Q: What does PBE give for a neutral F interstitial in diamond cubic Si (Fd-3m) (32-atom cell)?
A: The calculated largest eigenvalue gap in the neighborhood of the Fermi level is 0.438 eV and the calculated ε(lowest unoccupied) − ε(highest occupied) is 0.000 eV.
When undoped Si (diamond structure, Fd-3m) is measured, the band gap is 1.1 eV (0 K).

Task: estimate the PBE result for rubidium molybdenum sulfide (Rb4MoS4) (P-43m).
Answer: calculated largest eigenvalue gap in the neighborhood of the Fermi level 1.762 eV and calculated ε(lowest unoccupied) − ε(highest occupied) 0.323 eV

Task: estimate the PBE0@PBE result for a neutral As-on-Al antisite (site 3 of 3) in Ga2Al3P4As (Cm) (30-atom cell) (remark: doubtful).
Answer: calculated largest eigenvalue gap in the neighborhood of the Fermi level 1.115 eV

Task: estimate the revTPSS result for theta-aluminum(III) oxide.
Answer: calculated largest eigenvalue gap in the neighborhood of the Fermi level 4.436 eV and calculated ε(lowest unoccupied) − ε(highest occupied) 4.436 eV
In experiments on it, the band gap is 7.4 eV (θ).

Q: What does vdW-DF-C09 give for the Si_N defect (next to 3 Al and 1 In) in indium aluminum nitride (InAlN2) (P3m1) (1 in 18)?
A: The calculated largest eigenvalue gap in the neighborhood of the Fermi level is 0.316 eV and the calculated ε(lowest unoccupied) − ε(highest occupied) is 0.000 eV.
Experiment gives Al0.5In0.5N (alloy, wurtzite, P63mc) an optical gap of 2.56 eV (film, sputtered on sapphire, degenerate n-type 10^20-10^21 cm-3, Burstein-Moss shifted).

Task: estimate the HSE06@PBE result for In3P2As (I-4m2).
Answer: calculated largest eigenvalue gap in the neighborhood of the Fermi level 1.076 eV and calculated ε(lowest unoccupied) − ε(highest occupied) 1.076 eV

Task: estimate the PBEsol0 result for rosiaite (lead metaantimonate).
Answer: calculated largest eigenvalue gap in the neighborhood of the Fermi level 3.740 eV and calculated ε(lowest unoccupied) − ε(highest occupied) 3.740 eV
As measured, it has an optical gap of 3.54 eV (taking the edge as indirect, at an unstated temperature, by diffuse reflectance, on a powder).

Q: What does LAK give for AlB3N4 (Pm)?
A: The calculated largest eigenvalue gap in the neighborhood of the Fermi level is 3.661 eV and the calculated ε(lowest unoccupied) − ε(highest occupied) is 3.661 eV.